Simulation summary

According to rev-vdW-DF2, GeZrO3 (space group I4/m, tetragonal) has a ΔEf of -2.51 eV per atom.

At the PET-OMAD-S+D3(BJ) (machine-learned potential) level, W2Mo2S7Se (space group Pm, monoclinic) shows a ΔEf of -1.01 eV per atom.

At the LDA level, KBaZrNbO6 (space group F-43m, cubic) (remark: doubtful: it includes the strain energy of another functional's geometry) shows a ΔEf of -3.30 eV per atom.

At the MACE-MPA-0 (machine-learned potential) level, Y3ScSi6N8O6 (space group Cm, monoclinic) shows a ΔEf of -2.15 eV per atom.

At the PBE level, NbNi9Al2 (space group P4/mmm, tetragonal) (remark: doubtful: it includes the strain energy of another functional's geometry) shows a ΔEf of -0.41 eV per atom.

According to optB88-vdW, MoPb2 (space group P6222) has a ΔEf of 0.71 eV per atom.

At the PBEsol level, ilmenite-type zinc tin trioxide (space group R-3, rhombohedral) shows a ΔEf of -1.61 eV per atom.

At the PBE+U level, MnCr2O5 (space group Cmcm, orthorhombic) shows a ΔEf of -2.10 eV per atom.

At the PBEsol level, Sr2TiNbO6 (space group P4/mmm, tetragonal) (remark: doubtful: it includes the strain energy of another functional's geometry) shows a ΔEf of -3.22 eV per atom.

At the r2SCAN level, HfWO5 (space group I4mm, tetragonal) (remark: doubtful: it includes the strain energy of another functional's geometry) shows a ΔEf of -2.76 eV per atom.

According to r2SCAN, GaAl2B2As5 (space group Imm2, orthorhombic) has a ΔEf of -0.21 eV per atom.

At the SevenNet-0+D3(BJ) (machine-learned potential) level, LaY2LuO6 (space group P3m1, trigonal) shows a ΔEf of -3.60 eV per atom.

At the LDA level, Sr2ScNbO6 (space group P4/mmm, tetragonal) (remark: doubtful: it includes the strain energy of another functional's geometry) shows a ΔEf of -3.66 eV per atom.

According to LDA, In3Ga2AlN6 (space group Cm, monoclinic) (remark: doubtful: it includes the strain energy of another functional's geometry) has a ΔEf of -0.58 eV per atom.

According to PBE, CrTaS4 (space group Cmmm, orthorhombic) (remark: doubtful: it includes the strain energy of another functional's geometry) has a ΔEf of -0.79 eV per atom.

When RbHS (R-3m) is measured, the formation enthalpy is -62.4 kcal/mol (298 K). According to PBEsol+D3, rubidium bisulfide (space group P21/m, monoclinic) has a ΔEf of -0.97 eV per atom.

Experiment gives CuSe (P63/mmc) a formation enthalpy of -39.5 kJ/mol (powder, 298.15 K, calorimetry). At the optB88-vdW level, cupric selenide (space group P4/nmm, tetragonal) (remark: doubtful: it includes the strain energy of another functional's geometry) shows a ΔEf of 0.01 eV per atom.

At the PET-OMAD-S (machine-learned potential) level, BaTi2SnS6 (space group P4/mmm, tetragonal) shows a ΔEf of -1.22 eV per atom.

According to PET-MAD-S 1.6 (machine-learned potential), YAl3In2N6 (space group P3m1, trigonal) has a ΔEf of -0.88 eV per atom.

At the PBEsol level, FePb2 (space group P42/mnm, tetragonal) shows a ΔEf of 0.38 eV per atom.

At the PBEsol level, Ti3SiO4 (space group Imm2, orthorhombic) shows a ΔEf of -2.18 eV per atom.

At the PBEsol level, Li8BaSrB4O12 (space group Cmmm, orthorhombic) (remark: doubtful: it includes the strain energy of another functional's geometry) shows a ΔEf of -2.43 eV per atom.

At the PBE level, Sn2PbTe3 (space group P-3m1, trigonal) shows a ΔEf of -0.32 eV per atom.

At the WC level, SiZr3O8 (space group Pmm2, orthorhombic) (remark: doubtful: it includes the strain energy of another functional's geometry) shows a ΔEf of -3.16 eV per atom.

According to LDA, Mg2PrCu9 (space group P63/mmc, hexagonal) has a ΔEf of -0.13 eV per atom.

According to PBE, NiAg3 (space group Pm-3m, cubic) has a ΔEf of 0.18 eV per atom.

At the PBEsol level, Ta2Se5 (space group Pmm2, orthorhombic) shows a ΔEf of -0.35 eV per atom.

At the MACE-MPA-0 (machine-learned potential) level, Cs2TaNbO6 (space group Pmm2, orthorhombic) shows a ΔEf of -2.62 eV per atom.

At the LDA level, a free-standing 2D crystal of WMoS4 (remark: doubtful: it includes the strain energy of another functional's geometry) shows a ΔEf of -1.06 eV per atom.

According to PBE, HfZrTi2O8 (space group P-4m2, tetragonal) (remark: doubtful: it includes the strain energy of another functional's geometry) has a ΔEf of -3.09 eV per atom.

According to PBE, CaAl2ZrO6 (space group P4/mmm, tetragonal) (remark: doubtful: it includes the strain energy of another functional's geometry) has a ΔEf of -2.93 eV per atom.

According to PET-OMat-S (machine-learned potential), Sn3SiC2 (space group P3m1) (remark: doubtful: it includes the strain energy of another functional's geometry) has a ΔEf of 0.49 eV per atom.